Within SevenNet-l3i5 (machine-learned potential), 6H-SiC [P63mc] (+0.5% biaxial strain in the (0001) plane) is found to have a cell volume per atom of 11 Å³/atom. In experiments on unstrained SiC (6-layer polytype, P63mc), the volume is 10.36 Å³/atom (diffraction).